First-principles data

Sc2Mn12GaGe11 (P-6m2, no. 187) was studied in r²SCAN, where its bulk modulus equals 135 GPa.
As measured, ZrN (Fm-3m) has a bulk modulus of 216 GPa (single crystal, from measured single-crystal elastic constants). Within r²SCAN, rock-salt zirconium mononitride is found to have a bulk modulus of 264 GPa.
In experiments on CuGaO2 (R-3m), the bulk modulus is 202 GPa (delafossite, powder). delafossite copper gallium oxide (R-3m, no. 166) was studied in r²SCAN, where its bulk modulus equals 175 GPa.
HfCuSiAs (P4/nmm, no. 129) was studied in r²SCAN, where its bulk modulus equals 136 GPa.